NbTaMgO₆ [P4̄2₁m], (100) slab, d_slab = 9.5 Å
functional: vdW-DF-cx
ionization potential: 7.80 eV

Pb₅SSe₄ [Immm], (100) slab, d_slab = 4.4 Å
functional: SevenNet-l3i5 (machine-learned potential)
surface energy: 0.16 J/m2

Al₄In₄ScY₃N₁₂ [P3m1], neutral Y(In) center (site 1 of 2), 24-site supercell
functional: GGA-PBEsol
mean outward shift of the defect site's first shell of neighbours: 0.028 Å
largest shift of a host atom: 0.080 Å

GeBi₂Te₄ [R3̄m], neutral Vac(Bi) center, 28-site supercell
functional: optB88-vdW
calculated widest gap near the Fermi level: 0.776 eV
calculated gap between filled and empty levels: 0.000 eV
observed: undoped GeBi2Te4 (R-3m): band gap 0.2 eV